compound & symmetry & system & functional & remark & ionization potential (IP) [eV] & measured \\
\hline
Mg2NiBr6 & C2/m & sheet, 1 layer & rVV10 & - & 6.55 & - \\
wurtzite CdSe & - & (10$\bar{1}$0)-oriented surface, 3.7 Å thick & vdW-DF2 & - & 5.79 & CdSe (P63mc): ionisation energy 6.6 eV (photoemission threshold) \\
Hf$_{2}$SnS$_{4}$Se$_{2}$ & No. 8 & two-dimensional (2D) nanosheet, 2 monolayers & rev-vdW-DF2 & doubtful & 6.15 & - \\
magnesium cadmium zinc telluride MgCdZn$_{3}$Te$_{5}$ & No. 44 & (100)-oriented surface, 8.8 Å thick & MS2 & - & 5.44 & - \\